Within HSE06 hybrid DFT, Mg2HgS3 [Cc] is found to have an average volume per atom of 23.7 Å³/atom. Si2Ge3C [Imm2] was studied in GFN1-xTB (tight binding), where its average volume per atom equals 19.5 Å³/atom. NO2 [P-1] (under an applied pressure of 4 GPa) was studied in DFT-LDA, where its average volume per atom equals 9.7 Å³/atom. Experimentally, NO2 (P21/c) at ambient pressure has a volume of 13.54 Å³/atom (228 K, diffraction). CsRb3K2As2 [P3m1] (at 2 GPa) was studied in HSE06 hybrid DFT, where its average volume per atom equals 37.4 Å³/atom. Within MACE-MPA-0 (machine-learned potential), Li2HgGeS2Te2 [C2] is found to have an average volume per atom of 26.6 Å³/atom. Within HSE06 hybrid DFT, CeFeGe3 [I4mm] (-2% uniaxial strain along [001]) is found to have an average volume per atom of 17.4 Å³/atom. Cu3TaSeS2Te [Cm] was studied in PET-OMat-S (machine-learned potential), where its average volume per atom equals 23.0 Å³/atom. Within r2SCAN meta-GGA, KNaBa2Br6 [R3] (+1.5% biaxial strain in the (0001) plane) is found to have an average volume per atom of 39.9 Å³/atom. Within DFT (PBEsol), VOsPt2 [P4/mmm] is found to have an average volume per atom of 14.1 Å³/atom. TaNb2C2 [Immm] was studied in DFT-LDA, where its average volume per atom equals 12.6 Å³/atom. Within r²SCAN+D3(BJ), SiSSe [C2/m] (under an applied pressure of 4 GPa) is found to have an average volume per atom of 22.1 Å³/atom. Within r2SCAN meta-GGA, VFe2 [I4/mmm] (remark: doubtful) is found to have an average volume per atom of 12.3 Å³/atom.